First-principles data

PBEsol predicts that rock-salt lead selenide has a polycrystalline Poisson's ratio ν (Hill average) of 0.263, a longitudinal sound velocity v_l (polycrystalline) of 3.357 km/s, a transverse acoustic velocity v_T in polycrystalline form of 1.905 km/s and a Debye temperature derived from elastic moduli of 206.9 K. In the lab, PbSe (Fm-3m) shows a Poisson's ratio of 0.29 (300 K, ultrasonic pulse-echo), a longitudinal speed of sound of 3200 m/s (300 K, ultrasonic pulse-echo), a transverse speed of sound of 1760 m/s (NaCl type) and a Debye temperature of 156 K (0 K). PBEsol predicts that TiPtSi (F-43m) has a polycrystalline Poisson's ratio ν (Hill average) of 0.320, a longitudinal sound velocity v_l (polycrystalline) of 5.542 km/s, a transverse acoustic velocity v_T in polycrystalline form of 2.851 km/s and a Debye temperature derived from elastic moduli of 371.7 K. PBE predicts that Sb (antimony) (Pm-3m) (P = 1 GPa) has a polycrystalline Poisson's ratio ν (Hill average) of 0.332. When Sb (α-As type, R-3m) at ambient pressure is measured, the Poisson's ratio is 0.25. PBEsol gives Nb3VC4 (Pm-3m) a polycrystalline Poisson's ratio ν (Hill average) of 0.216, a longitudinal sound velocity v_l (polycrystalline) of 9.088 km/s, a transverse acoustic velocity v_T in polycrystalline form of 5.470 km/s and a Debye temperature derived from elastic moduli of 821.7 K. r2SCAN predicts that B1 cadmium sulphide has a polycrystalline Poisson's ratio ν (Hill average) of 0.304, a longitudinal sound velocity v_l (polycrystalline) of 4.739 km/s, a transverse acoustic velocity v_T in polycrystalline form of 2.513 km/s and a Debye temperature derived from elastic moduli of 306.0 K. In experiments on CdS (P63mc), the longitudinal speed of sound is 4.5 km/s (single crystal, 300 K, piezoelectrically active mode) and the Debye temperature is 219 K. In experiments on CdS (hexagonal, P63mc), the Poisson's ratio is 0.38 (293 K, polycrystal average from single-crystal data). In experiments on CdS (hexagonal, class 6mm, P63mc), the transverse speed of sound is 1800 m/s (piezoelectrically stiffened shear mode v4D). PBE predicts that Na3LiBr4 (P-43m) has a polycrystalline Poisson's ratio ν (Hill average) of 0.393, a longitudinal sound velocity v_l (polycrystalline) of 2.827 km/s, a transverse acoustic velocity v_T in polycrystalline form of 1.188 km/s and a Debye temperature derived from elastic moduli of 124.3 K. PBE predicts that alpha-Sn (Fd-3m) has a polycrystalline Poisson's ratio ν (Hill average) of 0.262, an empirically predicted hardness H_V of 3.061 GPa, a longitudinal sound velocity v_l (polycrystalline) of 3.424 km/s, a transverse acoustic velocity v_T in polycrystalline form of 1.946 km/s and a Debye temperature derived from elastic moduli of 193.6 K. As measured, Sn (Fd-3m) has a Debye temperature of 210 K (gray, calorimetric, low-temperature limit). As measured, Sn (I41/amd) has a Poisson's ratio of 0.36, a Vickers hardness of 7 kgf/mm² (microhardness) and a transverse speed of sound of 1.67 km/s (293 K, isotropic solid). As measured, Sn (phase not stated) has a longitudinal speed of sound of 3.32 km/s (plate (bulk) velocity). r2SCAN predicts that Ga4As3P (P-43m) has a polycrystalline Poisson's ratio ν (Hill average) of 0.231, an empirically predicted hardness H_V of 7.519 GPa, a longitudinal sound velocity v_l (polycrystalline) of 5.324 km/s, a transverse acoustic velocity v_T in polycrystalline form of 3.149 km/s and a Debye temperature derived from elastic moduli of 370.1 K. PBEsol gives Cs2HfCl6 (cesium hafnium chloride) (Fm-3m) a polycrystalline Poisson's ratio ν (Hill average) of 0.277, a longitudinal sound velocity v_l (polycrystalline) of 2.433 km/s, a transverse acoustic velocity v_T in polycrystalline form of 1.352 km/s and a Debye temperature derived from elastic moduli of 144.2 K. PBEsol predicts that antiperovskite AlCo3C (lattice fixed to that of MgCo3C) has a polycrystalline Poisson's ratio ν (Hill average) of 0.278, a longitudinal sound velocity v_l (polycrystalline) of 7.255 km/s, a transverse acoustic velocity v_T in polycrystalline form of 4.025 km/s and a Debye temperature derived from elastic moduli of 612.1 K. PBE gives cubic scandium nitride a polycrystalline Poisson's ratio ν (Hill average) of 0.191, a longitudinal sound velocity v_l (polycrystalline) of 9.767 km/s, a transverse acoustic velocity v_T in polycrystalline form of 6.035 km/s and a Debye temperature derived from elastic moduli of 877.9 K. When it is measured, the Debye temperature is 721 K. PBEsol gives alpha-quartz SiO2 (P3221) (remark: doubtful) a polycrystalline Poisson's ratio ν (Hill average) of 0.060. Experimentally, it has a Poisson's ratio of 0.08 (quartz). r2SCAN+SOC predicts that WO3 (Pm-3m) has a polycrystalline Poisson's ratio ν (Hill average) of 0.272, a longitudinal sound velocity v_l (polycrystalline) of 7.905 km/s, a transverse acoustic velocity v_T in polycrystalline form of 4.424 km/s and a Debye temperature derived from elastic moduli of 613.2 K. In experiments on WO3 (phase not stated), the Debye temperature is 380 K (1 to 55 K, calorimetric, heat capacity). PBE gives zinc-blende GaAs (F-43m) a polycrystalline Poisson's ratio ν (Hill average) of 0.221, an empirically predicted hardness H_V of 5.877 GPa, a longitudinal sound velocity v_l (polycrystalline) of 4.680 km/s, a transverse acoustic velocity v_T in polycrystalline form of 2.802 km/s and a Debye temperature derived from elastic moduli of 319.0 K. As measured, it has a Poisson's ratio of 0.24, a Knoop hardness of 750 kgf/mm² (cubic, 298 K), a longitudinal speed of sound of 5150 m/s, a transverse speed of sound of 3.35 km/s (single crystal, 300 K, piezoelectrically active shear mode) and a Debye temperature of 360 K (zinc blende, calorimetric). PBEsol predicts that cubic gallium phosphide has a polycrystalline Poisson's ratio ν (Hill average) of 0.241, an empirically predicted hardness H_V of 8.084 GPa, a longitudinal sound velocity v_l (polycrystalline) of 6.136 km/s, a transverse acoustic velocity v_T in polycrystalline form of 3.585 km/s and a Debye temperature derived from elastic moduli of 435.6 K. When it is measured, the Poisson's ratio is 0.31 (single crystal), the Knoop hardness is 950 kgf/mm² (25 g load, orientation-dependent), the longitudinal speed of sound is 6.32 km/s (298 K), the transverse speed of sound is 3.75 km/s and the Debye temperature is 460 K (zincblende, 0 K). revTPSS predicts that PbTiO3 (PTO) (Pm-3m) (P = 5 GPa) has a polycrystalline Poisson's ratio ν (Hill average) of 0.277, a longitudinal sound velocity v_l (polycrystalline) of 6.532 km/s, a transverse acoustic velocity v_T in polycrystalline form of 3.626 km/s and a Debye temperature derived from elastic moduli of 526.5 K. Measurements on PbTiO3 (tetragonal perovskite, P4mm) at ambient pressure find a Poisson's ratio of 0.2. Measurements on PbTiO3 (P4mm) at ambient pressure find a Debye temperature of 337 K (polycrystal, calorimetric, specific heat). PBEsol predicts that diamond cubic silicon has a polycrystalline Poisson's ratio ν (Hill average) of 0.230, an empirically predicted hardness H_V of 9.305 GPa, a longitudinal sound velocity v_l (polycrystalline) of 8.702 km/s, a transverse acoustic velocity v_T in polycrystalline form of 5.151 km/s and a Debye temperature derived from elastic moduli of 625.0 K. In experiments on it, the Poisson's ratio is 0.28 (diamond cubic, 300 K, (100) orientation), the microindentation hardness is 1100 kgf/mm² (293 K, as cast), the longitudinal speed of sound is 9 km/s (cubic), the transverse speed of sound is 5.34 km/s and the Debye temperature is 625 K (approximate value). PBEsol gives SrCaSn2O6 (Fm-3m) a polycrystalline Poisson's ratio ν (Hill average) of 0.260, a longitudinal sound velocity v_l (polycrystalline) of 6.974 km/s, a transverse acoustic velocity v_T in polycrystalline form of 3.975 km/s and a Debye temperature derived from elastic moduli of 556.8 K. PBE gives B1 yttrium nitride a polycrystalline Poisson's ratio ν (Hill average) of 0.197, a longitudinal sound velocity v_l (polycrystalline) of 7.436 km/s, a transverse acoustic velocity v_T in polycrystalline form of 4.568 km/s and a Debye temperature derived from elastic moduli of 612.1 K. LDA gives Mg4SnSiO8 (F-43m) a polycrystalline Poisson's ratio ν (Hill average) of 0.285, a longitudinal sound velocity v_l (polycrystalline) of 7.994 km/s, a transverse acoustic velocity v_T in polycrystalline form of 4.383 km/s and a Debye temperature derived from elastic moduli of 670.1 K. r2SCAN gives pyrite-type palladium diarsenide a polycrystalline Poisson's ratio ν (Hill average) of 0.277, a longitudinal sound velocity v_l (polycrystalline) of 5.200 km/s, a transverse acoustic velocity v_T in polycrystalline form of 2.890 km/s and a Debye temperature derived from elastic moduli of 364.0 K. LDA predicts that Ag (silver) (Fm-3m) has a polycrystalline Poisson's ratio ν (Hill average) of 0.369, a longitudinal sound velocity v_l (polycrystalline) of 4.126 km/s, a transverse acoustic velocity v_T in polycrystalline form of 1.882 km/s and a Debye temperature derived from elastic moduli of 249.9 K. In the lab, Ag (Fm-3m) shows a Poisson's ratio of 0.38 (bulk), a longitudinal speed of sound of 3640 m/s, or 3.64 km/s, a transverse speed of sound of 1690 m/s (fcc) and a Debye temperature of 215 K (fcc, 298 K). LDA predicts that β-brass (CuZn) (Pm-3m) has a polycrystalline Poisson's ratio ν (Hill average) of 0.378. Experiment gives it a Poisson's ratio of 0.356 (298 K, adiabatic, Hill average of single-crystal elastic constants, ultrasonic). PBEsol predicts that RuCoGa2 (Fm-3m) has a polycrystalline Poisson's ratio ν (Hill average) of 0.302, a longitudinal sound velocity v_l (polycrystalline) of 5.877 km/s, a transverse acoustic velocity v_T in polycrystalline form of 3.128 km/s and a Debye temperature derived from elastic moduli of 448.4 K.